First-principles data

[r2SCAN] Sr2Ta2O7 (Cmc21), -1.5% uniaxial strain along [010]: calculated energy gap = 3.52 eV [lab value: unstrained Sr2Ta2O7 (Cmcm): band gap = 4.6 eV]
[PBEsol] PtPdSb4 (Fd-3m): calculated energy gap = 0.00 eV
[PBEsol] MgHfNi4 (F-43m, no. 216), biaxially strained by -2.4% in the (001) plane: calculated energy gap = 0.00 eV
[r²SCAN+D4] ordered GaSe0.5S0.5 (R3m, no. 160): calculated energy gap = 1.71 eV
[SG4] Ir3B2 (Imma, no. 74): calculated energy gap = 0.00 eV
[GW (G₀W₀@PBEsol)] β-GaN: calculated energy gap = 2.91 eV [lab value: band gap = 3.3 eV (zincblende, 0 K, direct)]
[r2SCAN] VPd6In (P4/mmm, no. 123): calculated energy gap = 0.00 eV
[vdW-DF2] NiPt (P2/m), +2% uniaxial strain along [001]: calculated energy gap = 0.00 eV [lab value: unstrained Pt0.5Ni0.5 (alloy, disordered fcc, Fm-3m): band gap = 0 eV (a metal, no gap)]
[HSE06] La3Li2Ga2 (C2/m, no. 12), at the lattice parameters of La3Cu2Ga2: calculated energy gap = 0.00 eV
[optPBE-vdW] C4Cl6Ge2O4Ru (P21/c), at 4 GPa: calculated energy gap = 3.09 eV
[r²SCAN+D3(BJ)] C40H24S2 (P-1), at 1 GPa: calculated energy gap = 0.81 eV [lab value: C40H24S2 (P-1): optical gap = 1.81 eV (film, UV-vis absorption onset)]
[HSE06] CaMnZnF6 (P312, no. 149): calculated energy gap = 4.80 eV
[HSE06+D3(BJ)] NSe2 (Im-3, no. 204): calculated energy gap = 0.60 eV
[BEEF-vdW] Pb2CdSnS4 (R-3m, no. 166): calculated energy gap = 0.64 eV
[HSE06] CaSb2RuO6 (R3, no. 146), -3% axial strain in the [0001] direction (remark: doubtful): calculated energy gap = 1.56 eV
[optB88-vdW] Y3RuSn3Ge2 (P-62m, no. 189): calculated energy gap = 0.00 eV
[HSE06] AlBiO3 (C2/m, no. 12): calculated energy gap = 3.73 eV
[r2SCAN] Cs2LiRhF6 (P-3m1, no. 164), +1% axial strain in the [11-20] direction: calculated energy gap = 2.81 eV
[HSE06] Ta4NbV3Fe4 (P2/m, no. 10): calculated energy gap = 0.00 eV
[GFN1-xTB (tight binding)] hexagonal-diamond Ge (P63/mmc), +4.5% biaxial strain in the (11-20) plane, other dimensions held: calculated energy gap = 0.00 eV
[r2SCAN] Ta7Mo (P4/mmm, no. 123), (001) biaxial strain, ε_∥ = +2%, ε_⊥ = 0: calculated energy gap = 0.00 eV
[HSE06] ZrSnSe4 (Imm2, no. 44): calculated energy gap = 0.91 eV
[DD-PBE0] KScSSe (R3m, no. 160): calculated energy gap = 2.55 eV
[HSE12] Zn3SSe2 (P3m1, no. 156): calculated energy gap = 2.91 eV